{"compound": "magnesium telluride", "space_group": "R-3m, rhombohedral", "system": "-1% uniaxial strain along [11-20]", "measured": "unstrained MgTe (P63mc): volume = 33.00 Å³/atom (diffraction)", "method": "rev-vdW-DF2", "cell volume per atom [Å³ per atom]": 32.9}
{"compound": "Br2 Cl1 H1 Rb4", "space_group": "P2/m, monoclinic", "method": "DFT (r2SCAN)", "static relative permittivity": 6.1}